First-principles data

According to MACE-MPA-0 (machine-learned potential), GaInCu2O4 [P-3m1] (uniaxially strained by +1% along [0001]) has a volume of 13 Å3/atom.
In experiments on CuTaN2 (R-3m), the volume is 12.38 Å³/atom (293 K, diffraction). According to PBEsol, delafossite CuTaN2 [R-3m] has a volume of 12 Å3/atom.
At the PET-OMat-S (machine-learned potential) level, WO2S [P4/mmm] shows a volume of 18 Å3/atom.
According to r²SCAN, Au3Pd3Ge2 [R-3m] (at p = 4 GPa) has a volume of 16 Å3/atom.